First-principles data

compound, space group, method, result, lab value
WLu2O6, "P212121, #19", r2SCAN shifted to the HSE06 gap, a-axis refractive index at 589 nm 2.19; real part of the refractive index for E ∥ b at 589 nm 2.15; c-axis refractive index at 589 nm 2.15, -
AmCrSrO4, "I4mm, #107", r2SCAN+U shifted to the HSE06 gap, ordinary refractive index at 589 nm 2.16; c-axis refractive index at 589 nm 2.24, -
monoclinic LiBO2, -, r2SCAN shifted to the HSE06 gap, refractive index at 589 nm at 10° to the c axis 1.51; real part of the refractive index for E ∥ b at 589 nm 1.59; principal refractive index at 589 nm (axis close to the bc-plane normal) 1.63, -
Cu2Ag2TeO6, "C2/m, #12", r2SCAN shifted to the HSE06 gap, refractive index at 589 nm at 25° to the c axis 2.16; RI at 589 nm (vibration direction 31° from a) 2.25; real part of the refractive index for E ∥ b at 589 nm 2.51, -
CeRb2Te3, "C2/m, #12", r2SCAN+rVV10 shifted to the HSE06 gap, real part of the refractive index for E ∥ b at 589 nm 2.39; RI at 589 nm (vibration direction 5° from a) 2.50; refractive index at 589 nm nearly normal to the ab plane 2.59, -
SnF2, "P42/mnm, #136", r2SCAN shifted to the HSE06 gap, ordinary refractive index at 589 nm 1.97; c-axis refractive index at 589 nm 1.94, -
RbAgFe2Br8, P-3, r2SCAN+U+rVV10 shifted to the HSE06 gap, ordinary refractive index at 589 nm 2.29; c-axis refractive index at 589 nm 2.22, -
KNaCmTaO5, P4/nmm, r2SCAN shifted to the HSE06 gap, ordinary refractive index at 589 nm 1.89; c-axis refractive index at 589 nm 1.88, -
PaTl2Li2Se4, "C2/m, #12", r2SCAN+rVV10 shifted to the HSE06 gap, "RI at 589 nm (vibration direction 20° from a) 2.67; n(589 nm, E nearly ⊥ ac) 2.72; refractive index at 589 nm at 40° to the c axis 2.92", -
C8H19ClGaN, "P-1, #2", r2SCAN+rVV10 shifted to the HSE06 gap, refractive index at 589 nm at 57° to the c axis 1.62; n(589 nm) at 31° from the b axis 1.65; refractive index at 589 nm at 34° to the c axis 1.67, -
NaAtO3, "Pnma, #62", r2SCAN shifted to the HSE06 gap, a-axis refractive index at 589 nm 2.03; real part of the refractive index for E ∥ b at 589 nm 2.23; c-axis refractive index at 589 nm 2.17, -
BiMnO5As, "P-1, #2", r2SCAN+U shifted to the HSE06 gap, "n(589 nm, E nearly ⊥ ac) 2.02; refractive index at 589 nm at 36° to the c axis 2.05; RI at 589 nm (vibration direction 43° from a) 2.09", -
Ca2BN2Br, "R-3m, #166", r2SCAN shifted to the HSE06 gap, ordinary refractive index at 589 nm 1.87; c-axis refractive index at 589 nm 2.03, -
SnBi2F8, "C2/m, #12", r2SCAN shifted to the HSE06 gap, refractive index at 589 nm at 25° to the c axis 1.88; real part of the refractive index for E ∥ b at 589 nm 1.90; RI at 589 nm (vibration direction 12° from a) 1.90, -
C4H9FNO3P, "P212121, #19", r2SCAN+rVV10 shifted to the HSE06 gap, a-axis refractive index at 589 nm 1.60; real part of the refractive index for E ∥ b at 589 nm 1.60; c-axis refractive index at 589 nm 1.59, -
ReSr3H7, "P63/mmc, #194", r2SCAN shifted to the HSE06 gap, ordinary refractive index at 589 nm 2.31; c-axis refractive index at 589 nm 2.26, -
gaspéite (NiCO3), -, r2SCAN+U shifted to the HSE06 gap, ordinary refractive index at 589 nm 1.92; c-axis refractive index at 589 nm 1.69, "refractive index = 1.913 (powder, at 589 nm, in the basal plane, grain immersion in white light), refractive index = 1.721 (calcite type, at 589 nm, along c)"
MnCd3Te4, "Pmm2, #25", r2SCAN+rVV10 shifted to the HSE06 gap, a-axis refractive index at 589 nm 3.09; real part of the refractive index for E ∥ b at 589 nm 3.07; c-axis refractive index at 589 nm 3.08, -
AuZnRbS2, "Cmme, #67", r2SCAN+rVV10 shifted to the HSE06 gap, a-axis refractive index at 589 nm 2.61; real part of the refractive index for E ∥ b at 589 nm 2.25; c-axis refractive index at 589 nm 2.47, -
Ba2TmAg5S6, C2/m, r2SCAN shifted to the HSE06 gap, real part of the refractive index for E ∥ b at 589 nm 2.62; RI at 589 nm (vibration direction 28° from a) 2.70; refractive index at 589 nm at 33° to the c axis 2.73, -
Al2Fe3Si3, "P-1, #2", r2SCAN shifted to the HSE06 gap, n(589 nm) at 30° from the b axis 4.19; refractive index at 589 nm at 39° to the c axis 4.81; RI at 589 nm (vibration direction 38° from a) 5.65, -
C10H14Cl4CoN4, "C2/c, #15", r2SCAN+rVV10 shifted to the HSE06 gap, RI at 589 nm (vibration direction 28° from a) 1.61; real part of the refractive index for E ∥ b at 589 nm 1.76; refractive index at 589 nm at 21° to the c axis 1.81, -
C6H18Cl4P2Re, P21/c, r2SCAN+rVV10 shifted to the HSE06 gap, RI at 589 nm (vibration direction 48° from a) 1.85; real part of the refractive index for E ∥ b at 589 nm 1.86; refractive index at 589 nm at 37° to the c axis 1.89, -
GeO, "Imm2, #44", r2SCAN+rVV10 shifted to the HSE06 gap, a-axis refractive index at 589 nm 2.33; real part of the refractive index for E ∥ b at 589 nm 1.99; c-axis refractive index at 589 nm 2.01, GeO (amorphous): refractive index = 1.78
C8H8O4Zn, "P-1, #2", r2SCAN+rVV10 shifted to the HSE06 gap, RI at 589 nm (vibration direction 33° from a) 1.63; refractive index at 589 nm nearly normal to the ab plane 1.65; n(589 nm) at 36° from the b axis 1.76, -
C16H15ClN4O2, P-1, r2SCAN+rVV10 shifted to the HSE06 gap, RI at 589 nm (vibration direction 35° from a) 1.54; n(589 nm) at 44° from the b axis 1.94; n(589 nm) at 49° from the b axis 2.77, -
Rb5O2Br, "Cmcm, #63", r2SCAN+rVV10 shifted to the HSE06 gap, a-axis refractive index at 589 nm 1.76; real part of the refractive index for E ∥ b at 589 nm 2.18; c-axis refractive index at 589 nm 1.93, -
CaPbI4, C2/m, r2SCAN shifted to the HSE06 gap + SOC, RI at 589 nm (vibration direction 13° from a) 2.38; refractive index at 589 nm at 16° to the c axis 2.47; real part of the refractive index for E ∥ b at 589 nm 2.50, -
MgBi2O4, "C2/m, #12", r2SCAN shifted to the HSE06 gap, principal refractive index at 589 nm (axis close to the bc-plane normal) 2.20; refractive index at 589 nm at 6° to the c axis 2.33; real part of the refractive index for E ∥ b at 589 nm 2.34, -
NpAgLi2Cl8, "P-1, #2", r2SCAN+rVV10 shifted to the HSE06 gap, c-axis refractive index at 589 nm 0.99; n(589 nm) at 22° from the b axis 1.81; RI at 589 nm (vibration direction 35° from a) 1.96, -
HfU2Tl2Se6, "C2/m, #12", r2SCAN+rVV10 shifted to the HSE06 gap, RI at 589 nm (vibration direction 22° from a) 1.93; n(589 nm) at 22° from the b axis 2.00; refractive index at 589 nm normal to the ab plane 2.90, -
CsPtO2, Cmcm, r2SCAN+rVV10 shifted to the HSE06 gap, a-axis refractive index at 589 nm 1.72; real part of the refractive index for E ∥ b at 589 nm 2.05; c-axis refractive index at 589 nm 1.20, -